Computed values

Q: What does HISS give for the (101) surface of tetragonal CaSc4Zn5 (P4/mmm) (6.6 Å thick layer)?
A: The workfunction is 3.49 eV.

Task: estimate the DFT-PBEsol result for tetragonal Zr5AgIn4 (P4/mmm) (remark: without LO-TO splitting).
Answer: highest Γ-point phonon frequency 194 cm⁻¹

Q: What does DFT-r2SCAN give for a Fe-for-Si substitution in chalcopyrite ZnSiAs2 (1 in every 8 substituted)?
A: The net spin magnetisation per cell is 4 μ_B and the maximum atom-resolved spin moment is 3.372 μ_B.

Q: What does DFT-HSE06 give for β-KP2SbSe6?
A: The calculated width of the largest electronic gap close to E_F is 2.713 eV and the calculated energy separation between the highest filled and lowest empty states is 2.713 eV.

Q: What does DFT-r2SCAN give for ε-InSe (P-6m2)?
A: The calculated width of the largest electronic gap close to E_F is 0.831 eV and the calculated energy separation between the highest filled and lowest empty states is 0.831 eV.
Measurements on InSe (P-6m2) find a band gap of 1.31 eV (4 K, near-band-edge photoluminescence peak).

Task: estimate the DFT-PBEsol result for Pd3Au2In2Sn (R3m).
Answer: average volume per atom 18.7 Å3/atom

Q: What does SCAN+rVV10 give for Cs2IrCl4Br2 (I4/mmm) (remark: doubtful: it includes the strain energy of another functional's geometry)?
A: The E_f is -1.44 eV/atom.

Q: What does SCAN give for a neutral missing Pt atom (site 3 of 3) in orthorhombic RhPt5In2 (Pbam) (32-atom cell, chemical potentials of the pure elements) (remark: doubtful: it includes the strain energy of another functional's geometry)?
A: The formation enthalpy is 1.38 eV.